{"compound": "Mo4Cr2CN5", "space_group": "P3m1", "system": "-3.6% biaxial strain in the (0001) plane, other dimensions held", "method": "DFT (PBEsol)", "density of states N(E) averaged over approximately EF ± 0.4 eV [states/eV per atom]": 0.486, "total energy per atom referenced to zero strain [meV per atom]": 68.03, "mean in-plane normal stress in the tension-positive convention [GPa]": -35.36}
{"compound": "vacancy-ordered double perovskite K₂SnBr₆", "space_group": "Fm-3m", "method": "DFT (PBE)", "calculated lowest direct band-gap energy E_dir [eV]": 1.215}
{"compound": "SnSi₄Ge₅", "space_group": "Cm", "system": "uniaxial strain ε = +3% along [001]", "method": "DFT (PBE)", "total energy per atom referenced to zero strain [meV per atom]": 8.748, "uniaxial stress σ (positive in tension) [GPa]": 4.025}
{"compound": "PtTe", "space_group": "R-3m", "system": "+1% equibiaxial strain in (0001)", "method": "DFT (PBEsol)", "density of states N(E) averaged over approximately EF ± 0.2 eV [states/eV per atom]": 0.491, "average Fermi velocity [10⁵ m/s]": 7.966}
{"compound": "GeBi₂Te₄", "system": "sheet", "method": "HSEsol", "conduction band minimum below the vacuum level [eV]": 4.32}
{"compound": "InGaPAs", "space_group": "Pmm2", "system": "-0.75% equibiaxial strain in (001)", "method": "DFT (PBE)", "cell length a [angstrom]": 4.080, "unit cell dimension b [angstrom]": 4.107, "lattice parameter c [angstrom]": 5.921, "density [g/cm3]": 4.860, "average nearest-neighbor distance [angstrom]": 2.478, "minimum first-shell coordination distance d_min of In [angstrom]": 2.567}
{"compound": "GaLu₃O₆", "space_group": "R3", "method": "DFT (r2SCAN)", "ΔHf [eV atom⁻¹]": -3.34}
{"compound": "rock-salt RbF", "experiment": "highest zone-centre phonon 156 cm⁻¹ (far-infrared reflection)", "method": "DFT (PBEsol)", "remark": "without LO-TO splitting", "ω_max(Γ) [cm^-1]": 147}
{"compound": "BaAl2ZrO6", "space_group": "P4/mmm", "method": "hybrid DFT (HSE06)", "calculated energy gap [eV]": 2.98}
{"compound": "2H-WSe₂", "experiment": "volume 20.26 Å³/atom (diffraction)", "method": "rev-vdW-DF2", "V/N [Å^3/atom]": 20.6}
{"compound": "BaSrHfZrO₆", "space_group": "P4/nmm", "method": "DFT (PBEsol)", "V/N [Å^3/atom]": 14.2}
{"compound": "CsLiMoO4", "space_group": "F-43m", "method": "DFT (PBE)", "V/N [Å^3/atom]": 22.1}